Computed values

formula  space group  case  experiment  theory  remark  result
Mg2Cd2CaZnO6  Cm, #8  -  -  DFT (PBEsol)  -  volume 14.0 Å³/atom
InGa2AsSb2  I-4m2, #119  -  -  PET-MAD-S 1.6 (machine-learned potential)  -  elastic constant C44 35.53 GPa
half-Heusler YPtSb  -  +1% (001) biaxial strain  -  DFT (PBEsol)  without LO-TO splitting  top optical phonon 187 cm-1
PdRuCo8  P2/m, #10  -2% (010) biaxial strain  -  DFT (PBEsol)  -  longest distance from Pd to its first shell of neighbours 2.568 Å; strain normal to the (010) plane 1.485 %
TiN  -  cell parameters taken from ZrN  -  TPSS  -  density of states within about 0.2 eV of the Fermi level 0.565 states/eV per atom; mean Fermi velocity 5.676 10⁵ m/s
Hf2Ni  I4/mcm, #140  -  volume = 17.95 Å³/atom (diffraction)  SevenNet-0 (machine-learned potential)  -  volume 17.9 Å³/atom
Pd  -  -  shear modulus = 50 GPa (fcc, 293 K), Young's modulus = 112 GPa (in tension), C11 = 234.1 GPa (0 K, low-temperature limit), C12 = 176 GPa (fcc, 298 K), C44 = 71.7 GPa (fcc, 298 K)  EAM (force field)  -  shear modulus (Hill average) 37.98 GPa; Young's modulus (Hill average) 107.0 GPa; elastic constant C11 218.5 GPa; elastic constant C12 185.0 GPa; elastic constant C44 65.00 GPa
Fe3Co5  Pmm2, #25  +1.6% (010) biaxial strain  -  DFT (PBEsol)  doubtful  longest distance from Co to its first shell of neighbours 2.493 Å; strain normal to the (010) plane -0.351 %